{"formula": "B3 beryllium telluride", "xc": "DFT (PBEsol)", "Poisson's ratio from the Hill-averaged bulk and shear moduli": 0.225, "longitudinal acoustic velocity (polycrystalline average) [km/s]": 4.724, "v_t (polycrystal) [km/s]": 2.816, "Debye characteristic temperature from elastic data [K]": 330.7}
{"formula": "cubic InSb (indium antimonide)", "sg": "F-43m, No. 216", "case": "on the lattice of GaSb", "xc": "DFT (PBEsol)", "Poisson's ratio from the Hill-averaged bulk and shear moduli": 0.421, "longitudinal acoustic velocity (polycrystalline average) [km/s]": 4.218, "v_t (polycrystal) [km/s]": 1.558, "Debye characteristic temperature from elastic data [K]": 172.4, "experimental value": "unstrained InSb (sphalerite, F-43m): Poisson's ratio 0.27; unstrained InSb (zincblende, F-43m): Debye temperature 200 K (from elastic constants)"}
{"formula": "diamond cubic Si", "sg": "Fd-3m", "xc": "DFT (PBEsol)", "Poisson's ratio from the Hill-averaged bulk and shear moduli": 0.230, "empirically estimated Vickers hardness [GPa]": 9.305, "longitudinal acoustic velocity (polycrystalline average) [km/s]": 8.702, "v_t (polycrystal) [km/s]": 5.151, "Debye characteristic temperature from elastic data [K]": 625.0, "experimental value": "Poisson's ratio 0.28 (cubic), Knoop hardness 1100 kgf/mm² (298 K), longitudinal speed of sound 8.99 km/s (single crystal), transverse speed of sound 5.344 km/s (cubic, 0 K), Debye temperature 645 K (compiled low-temperature limit)"}
{"formula": "β-silicon carbide", "xc": "RPBE", "Poisson's ratio from the Hill-averaged bulk and shear moduli": 0.153, "empirically estimated Vickers hardness [GPa]": 28.70, "longitudinal acoustic velocity (polycrystalline average) [km/s]": 12.20, "v_t (polycrystal) [km/s]": 7.807, "Debye characteristic temperature from elastic data [K]": 1160, "experimental value": "Poisson's ratio 0.181 (cubic, 293 K, polycrystal average from single-crystal data), microindentation hardness 2500 kgf/mm² (β, cubic), longitudinal speed of sound 11.2 km/s (cubic), Debye temperature 1200 K (3C, 300 K); SiC (phase not stated): transverse speed of sound 7640 m/s (ceramic, density 3.1 g/cm3, acoustic microscopy pulse echo)"}
{"formula": "cubic SrBr2 (strontium bromide)", "sg": "Fm-3m, No. 225", "case": "on the lattice of SrCl2", "xc": "PW91", "Poisson's ratio from the Hill-averaged bulk and shear moduli": 0.391, "longitudinal acoustic velocity (polycrystalline average) [km/s]": 4.111, "v_t (polycrystal) [km/s]": 1.737, "Debye characteristic temperature from elastic data [K]": 190.0}
{"formula": "cubic SnPdTi", "sg": "F-43m, No. 216", "case": "on the lattice of HfPdSn", "xc": "DFT (PBEsol)", "Poisson's ratio from the Hill-averaged bulk and shear moduli": 0.292, "longitudinal acoustic velocity (polycrystalline average) [km/s]": 4.590, "v_t (polycrystal) [km/s]": 2.489, "Debye characteristic temperature from elastic data [K]": 301.6}
{"formula": "cubic Ca3AsBr3", "sg": "Pm-3m, No. 221", "case": "on the lattice of Ca3AsCl3", "xc": "DFT-LDA", "Poisson's ratio from the Hill-averaged bulk and shear moduli": 0.270, "longitudinal acoustic velocity (polycrystalline average) [km/s]": 5.052, "v_t (polycrystal) [km/s]": 2.835, "Debye characteristic temperature from elastic data [K]": 319.2}
{"formula": "cubic Cd3ZnSe4", "sg": "P-43m, No. 215", "xc": "PBEsol+D3(BJ)", "Poisson's ratio from the Hill-averaged bulk and shear moduli": 0.370, "longitudinal acoustic velocity (polycrystalline average) [km/s]": 3.802, "v_t (polycrystal) [km/s]": 1.728, "Debye characteristic temperature from elastic data [K]": 196.7}
{"formula": "cubic MoWSr2O6", "sg": "Fm-3m, No. 225", "xc": "DFT (PBEsol)", "remark": "doubtful", "Poisson's ratio from the Hill-averaged bulk and shear moduli": 0.322, "longitudinal acoustic velocity (polycrystalline average) [km/s]": 6.474, "v_t (polycrystal) [km/s]": 3.320, "Debye characteristic temperature from elastic data [K]": 478.1}
{"formula": "cubic OsO3 (osmium trioxide)", "sg": "Pm-3m, No. 221", "xc": "DFT-LDA", "Poisson's ratio from the Hill-averaged bulk and shear moduli": 0.291, "longitudinal acoustic velocity (polycrystalline average) [km/s]": 7.550, "v_t (polycrystal) [km/s]": 4.096, "Debye characteristic temperature from elastic data [K]": 583.2}
{"formula": "Sc3SnGe", "sg": "Pm-3m", "xc": "DFT (PBEsol)", "Poisson's ratio from the Hill-averaged bulk and shear moduli": 0.251, "longitudinal acoustic velocity (polycrystalline average) [km/s]": 5.212, "v_t (polycrystal) [km/s]": 3.005, "Debye characteristic temperature from elastic data [K]": 342.6}
{"formula": "cubic germanium telluride", "sg": "Fm-3m, No. 225", "xc": "DFT (PBEsol)", "Poisson's ratio from the Hill-averaged bulk and shear moduli": 0.178, "longitudinal acoustic velocity (polycrystalline average) [km/s]": 4.298, "v_t (polycrystal) [km/s]": 2.689, "Debye characteristic temperature from elastic data [K]": 299.4, "experimental value": "GeTe (R3m): Poisson's ratio 0.27 (resonant ultrasound spectroscopy at room temperature), longitudinal speed of sound 3437 m/s, transverse speed of sound 1.8 km/s (polycrystal, resonant ultrasound spectroscopy); GeTe (trigonal, distorted NaCl, R3m): Debye temperature 205 K (calorimetric, three-dimensional Debye fit, 50 K to room temperature)"}
{"formula": "cubic PbCs2F6", "sg": "Fm-3m, No. 225", "xc": "PBE+D3", "Poisson's ratio from the Hill-averaged bulk and shear moduli": 0.348, "longitudinal acoustic velocity (polycrystalline average) [km/s]": 2.220, "v_t (polycrystal) [km/s]": 1.073, "Debye characteristic temperature from elastic data [K]": 128.3}
{"formula": "PbTiO3", "sg": "Pm-3m", "case": "on the lattice of PbHfO3", "xc": "revTPSS", "Poisson's ratio from the Hill-averaged bulk and shear moduli": 0.223, "longitudinal acoustic velocity (polycrystalline average) [km/s]": 5.102, "v_t (polycrystal) [km/s]": 3.046, "Debye characteristic temperature from elastic data [K]": 416.7, "experimental value": "unstrained PbTiO3 (perovskite, P4mm): Poisson's ratio 0.2 (ceramic, approximate); unstrained PbTiO3 (P4mm): Debye temperature 337 K (polycrystal, calorimetric, specific heat)"}
{"formula": "cubic rubidium lead iodide", "sg": "Pm-3m, No. 221", "xc": "r2SCAN meta-GGA", "Poisson's ratio from the Hill-averaged bulk and shear moduli": 0.308, "longitudinal acoustic velocity (polycrystalline average) [km/s]": 2.450, "v_t (polycrystal) [km/s]": 1.291, "Debye characteristic temperature from elastic data [K]": 116.0}
{"formula": "zinc-blende SnC", "sg": "F-43m", "xc": "DFT (PBEsol)", "Poisson's ratio from the Hill-averaged bulk and shear moduli": 0.232, "empirically estimated Vickers hardness [GPa]": 13.21, "longitudinal acoustic velocity (polycrystalline average) [km/s]": 6.069, "v_t (polycrystal) [km/s]": 3.588, "Debye characteristic temperature from elastic data [K]": 469.9}